{"formula": "Pb2 S1 Se1", "sg": "P4/mmm", "xc": "PBEsol", "ρ_calc [g/cm3]": 8.047, "average nearest-neighbor distance [angstrom]": 3.004}
{"formula": "Bi1 S1 Sb1 Te2", "sg": "R3m", "case": "(0001) plane strained biaxially by +1.2%", "xc": "LDA", "CBM effective mass [m_0]": 0.36}
{"formula": "Ge9 Si3 Sn4", "sg": "P3m1", "xc": "PBEsol", "formation enthalpy [eV per atom]": 0.1}
{"formula": "Ge1 Si1 Ti2", "sg": "P2/m", "case": "(001) plane strained biaxially by +1.5%", "xc": "PBEsol", "lowest ω_opt(Γ) (< 0 if imaginary) [cm-1]": 85.68}
{"formula": "Pb1 S1 Te1 Zn1", "sg": "P4/mmm", "case": "0.5 GPa", "xc": "PBEsol", "average DOS within approximately ±0.2 eV of the Fermi level [states/eV per atom]": 0.334, "average band velocity magnitude at E_F [10⁵ m/s]": 5.730}
{"formula": "PtS2", "sg": "P63/mmc", "measured": "PtS2 (P-3m1): formation enthalpy -26 kcal/mol, or -0.376 eV/atom (298 K)", "xc": "r²SCAN+D3(BJ)", "formation enthalpy [eV per atom]": 0.1}
{"formula": "Ge2 S2 Sc2 Te3", "sg": "Cm", "case": "6 GPa", "xc": "r2SCAN", "m_h* (harmonic average over directions) [m_0]": 0.326}
{"formula": "N3 Sc2 Y1", "sg": "C2/m", "xc": "r2SCAN", "volume per atom [Å³/atom]": 12}
{"formula": "Ba1 Si4 Sr1", "sg": "P2/m", "xc": "PET-OMAD-S (machine-learned potential)", "formation enthalpy [eV per atom]": -0.4}
{"formula": "quartz-type GaAsO₄", "case": "(11-20) plane strained biaxially by -3%", "xc": "MACE-MPA-0 (machine-learned potential)", "energy relative to the unstrained structure [meV atom⁻¹]": 5.927, "mean biaxial stress (tension positive) [GPa]": -2.140}
{"formula": "Ca3 N1 Sb1", "sg": "Pm-3m", "case": "+1% uniaxial strain parallel to [110]", "measured": "unstrained Ca3 N1 Sb1 (Pm-3m): volume 22.87 Å³/atom (diffraction)", "xc": "PBEsol", "volume per atom [Å³/atom]": 22}
{"formula": "Al1 In1 N2", "sg": "P3m1", "case": "-1.5% uniaxial strain parallel to [0001]", "xc": "PBEsol", "energy relative to the unstrained structure [meV atom⁻¹]": 2.630, "applied uniaxial stress (σ > 0 for tension) [GPa]": -4.160}